DFT results

We ran PBEsol+D3(BJ) on Li2BaSe2 [P-3m1] and found that its frequency of the lowest Γ-point optical mode (negative values denote imaginary frequencies) is 99.39 cm^-1.

When beta′-molybdic oxide is calculated with PBEsol, the frequency of the lowest Γ-point optical mode (negative values denote imaginary frequencies) is -25.57 cm^-1.

We ran PBEsol on TlGeSbI6 [P312] and found that its Θ_D (elastic) is 96.47 K.

We ran r2SCAN on B4As3P [Cm] and found that its isotropic aggregate V_P is 8.547 km s⁻¹, its polycrystalline shear wave velocity is 5.574 km s⁻¹ and its Θ_D (elastic) is 770.5 K.

When LiAg2Sc3O6 [C2/m] is calculated with HSE06, the calculated band gap is 4.0 eV.

We ran r2SCAN on Al2TaC3 [P-3m1] (-1% biaxial strain in the (10-10) plane) and found that its atomic volume is 10 A^3/atom.

When rutile germanium oxide [P4_2/mnm] (+3.6% shear strain between [001] and [100]) is calculated with HSE06, the frequency of the lowest Γ-point optical mode (negative values denote imaginary frequencies) is 172.0 cm^-1.

When ZnGeN2 [I-42d] is calculated with PET-OMat-S (machine-learned potential), the stiffness matrix element C44 is 135.2 GPa, the Hill-averaged Poisson ratio is 0.250, the isotropic aggregate V_P is 6.957 km s⁻¹, the polycrystalline shear wave velocity is 4.016 km s⁻¹ and the Θ_D (elastic) is 584.4 K.

We ran OFR2 on C40 VSi2 [P6222] (-1.2% uniaxial strain along [11-20]) and found that its DOS near E_F (about ±0.2 eV) is 0.573 states/eV per atom, its strain energy is 2.370 meV/atom and its axial stress under uniaxial loading (tensile positive) is -4.676 GPa.

We ran PBEsol on Cd2SnGeAs4 [I-42m] and found that its frequency of the lowest Γ-point optical mode (negative values denote imaginary frequencies) is 42.06 cm^-1, its lattice thermal conductivity (κ_xx + κ_yy + κ_zz)/3 at 300 K is 5.609 W m-1 K-1, its lattice thermal conductivity κ_⊥ (normal to c) at 300 K is 6.137 W m-1 K-1, its c-axis lattice thermal conductivity at 300 K is 4.554 W m-1 K-1 and its lattice thermal conductivity (κ_xx + κ_yy + κ_zz)/3 at 300 K with one isotope per element is 5.704 W m-1 K-1.

We ran B3LYP on ScAgSe2 [R3m] and found that its calculated band gap is 2.2 eV.

We ran PET-MAD-S 1.6 (machine-learned potential) on silver hexafluoroantimonate(V) (AgSbF6) [R-3] (at 6 GPa) and found that its atomic volume is 13 A^3/atom. Experimentally, AgSbF6 (Ia-3) at ambient pressure has a volume of 14.70 Å³/atom (diffraction).

We ran PBEsol on CaLaCuGa [F-43m] and found that its stiffness matrix element C44 is 33.60 GPa, its direction-averaged Drude plasma frequency is 4.400 eV, its ρ × λ (directional average) is 12.96 10⁻¹⁶ Ω m², its Hill-averaged Poisson ratio is 0.287, its isotropic aggregate V_P is 3.999 km s⁻¹ and its polycrystalline shear wave velocity is 2.184 km s⁻¹.

We ran vdW-DF2 on ordered Bi2Te0.75S2.25 [Pm] and found that its calculated band gap is 0.8 eV.

We ran r2SCAN on Ba2TeO [P4/mmm] (remark: doubtful: the cell and its end members may not have kept one structure) and found that its energy of mixing ΔE_mix (reference states: BaO and BaTe, both in space group Fm-3m) is 559.8 meV/atom.

When FeCuB2 [Imm2] is calculated with OFR2, the atomic volume is 9 A^3/atom.

When ordered Ge0.6Si0.4 [R-3m] (+3% biaxial strain in the (0001) plane) is calculated with PBEsol, the calculated band gap is 0.0 eV. When Ge0.6Si0.4 (alloy, amorphous) is measured, the optical gap is 1.41 eV (film, hydrogenated alloy).

When PbCd4Se5 [I-4] is calculated with HSE06, the ΔH_f is -0.7 eV per atom.

When Ta3In [Pm-3n] is calculated with HSE12s, the DOS near E_F (about ±0.2 eV) is 1.228 states/eV per atom.

When ZrAuGa2 [P4/mmm] is calculated with HSE06, the ΔH_f is -0.6 eV per atom.

We ran PET-MAD-S 1.6 (machine-learned potential) on NaAgCdGeSe4 [I-4] and found that its frequency of the lowest Γ-point optical mode (negative values denote imaginary frequencies) is 30.82 cm^-1.

When MgRh5 [R32] (-1.2% biaxial strain in the (0001) plane) is calculated with r2SCAN, the DOS near E_F (about ±0.2 eV) is 1.359 states/eV per atom, the strain energy is 5.060 meV/atom and the direction-averaged in-plane stress σ_ip (positive for tension) is -5.079 GPa.

When hexagonal barium dibromide (-1.5% uniaxial strain along [1-100]) is calculated with r2SCAN (remark: without LO-TO splitting), the highest Γ-point phonon frequency is 141 cm^-1.

We ran r2SCAN on GdOH [P4/nmm] and found that its stiffness matrix element C44 is 90.46 GPa, its max. atomic spin moment m_s is 6.927 Bohr magnetons, its Hill-averaged Poisson ratio is 0.233, its isotropic aggregate V_P is 5.525 km s⁻¹, its polycrystalline shear wave velocity is 3.259 km s⁻¹ and its Θ_D (elastic) is 479.0 K.

When MoPd2 [Immm] (on the lattice of TiPd2) is calculated with LDA, the calculated band gap is 0.0 eV.

When MnIn [P6/mmm] is calculated with HISS (remark: without LO-TO splitting), the highest Γ-point phonon frequency is 237 cm^-1.

When TiZn3 [P6_3/mmc] is calculated with HSE06, the DOS near E_F (about ±0.2 eV) is 0.334 states/eV per atom.

When Ti2MoC2Si [P6_3mc] is calculated with WC (remark: doubtful: it includes the strain energy of another functional's geometry), the ΔH_f is -0.7 eV per atom.

When WRu2Ni [P4/mmm] (-1% uniaxial strain along [001]) is calculated with r2SCAN, the calculated band gap is 0.0 eV.

When Ti2NbCoIr2Al6 [Amm2] is calculated with OFR2, the ΔH_f is -0.6 eV per atom.

We ran PBEsol on Ca2MgB2O6 [C2/m] and found that its ΔH_f is -2.9 eV per atom.

We ran PET-MAD-S 1.6 (machine-learned potential) on MgScZr [I4mm] and found that its stiffness matrix element C44 is 49.77 GPa, its Hill-averaged Poisson ratio is 0.305, its isotropic aggregate V_P is 4.822 km s⁻¹, its polycrystalline shear wave velocity is 2.554 km s⁻¹ and its Θ_D (elastic) is 296.6 K.